Crystal	Space group	Case	Functional	Result	observed
Cd3Hg2S5	R3m, no. 160	[0001] axis strained uniaxially by -2%	CAM-B3LYP	calculated direct band gap 3.615 eV; E_strain 2.526 meV per atom; uniaxial normal stress (compression negative) -1.546 GPa	-
Cu2SiS3	Cmc2_1, no. 36	-	B3LYP	calculated direct band gap 2.936 eV	Cu2SiS3 (Cc): band gap = 2.56 eV (powder)
2H-WS2	-	[11-20] axis strained uniaxially by +1.5%	rev-vdW-DF2	calculated direct band gap 1.723 eV	unstrained WS2 (P63/mmc): smallest direct gap = 1.98 eV (300 K, A exciton transition energy, exciton binding not added)
MgCd4Se5	I-4m2, no. 119	lattice fixed to that of MgCd4S5	WC	calculated direct band gap 1.308 eV	-
SnC	P3m1	+1.6% biaxial strain in the (0001) plane	hybrid DFT (HSE06)	calculated direct band gap 1.426 eV	-
MgTlO6I	P312, no. 149	P = 12 GPa	M08-SO	calculated direct band gap 6.066 eV	-
InBPSb	R3m, no. 160	[0001] axis strained uniaxially by -0.5%	hybrid DFT (HSE06)	calculated direct band gap 1.257 eV	-
RbMgH2F	P4/mmm, no. 123	under uniaxial strain of +2.25% in the [110] direction, other dimensions fixed	WC	calculated direct band gap 3.520 eV	-